{"compound": "tetragonal La2ScAlO6", "space_group": "I4/m, no. 87", "method": "SevenNet-0 (machine-learned potential)", "average volume per atom [Å³ per atom]": 12.2}
{"compound": "trigonal Cd3S2Se", "space_group": "P3m1, no. 156", "method": "PET-OMat-S (machine-learned potential)", "average volume per atom [Å³ per atom]": 27.4}
{"compound": "diamond cubic Si", "space_group": "Fd-3m", "method": "MACE-MPA-0 (machine-learned potential)", "average volume per atom [Å³ per atom]": 20.4, "expt.": "volume 20.02 Å³/atom (298 K, diffraction)"}
{"compound": "Ti2MnCo", "space_group": "P4/mmm", "method": "SevenNet-l3i5 (machine-learned potential)", "average volume per atom [Å³ per atom]": 13.2}
{"compound": "Sn4Se7S", "space_group": "P3m1", "method": "r2SCAN+rVV10", "average volume per atom [Å³ per atom]": 25.9}
{"compound": "monoclinic CsGeBrCl2", "space_group": "Cm, no. 8", "method": "DFT-LDA", "remark": "doubtful", "average volume per atom [Å³ per atom]": 28.9}
{"compound": "monoclinic CoNiAl2", "space_group": "P2_1, no. 4", "method": "GGA-PBEsol", "average volume per atom [Å³ per atom]": 11.9}
{"compound": "monoclinic Cu2PdSn", "space_group": "P2_1/m, no. 11", "method": "r²SCAN", "average volume per atom [Å³ per atom]": 14.8}
{"compound": "monoclinic InGa2P3", "space_group": "Cm, no. 8", "method": "GFN1-xTB (tight binding)", "average volume per atom [Å³ per atom]": 23.4}
{"compound": "monoclinic TiPd2PtSi3Ge", "space_group": "Pm, no. 6", "method": "GGA-PBEsol", "average volume per atom [Å³ per atom]": 15.1}
{"compound": "diamond-cubic Ge", "space_group": "Fd-3m", "method": "GGA-PBEsol", "average volume per atom [Å³ per atom]": 22.8, "expt.": "volume 22.63 Å³/atom (298 K, diffraction)"}
{"compound": "alpha-AgGaO2", "space_group": "R-3m, no. 166", "method": "GGA-PBEsol", "average volume per atom [Å³ per atom]": 11.9, "expt.": "AgGaO2 (Pna21): volume 13.59 Å³/atom (293 K, diffraction)"}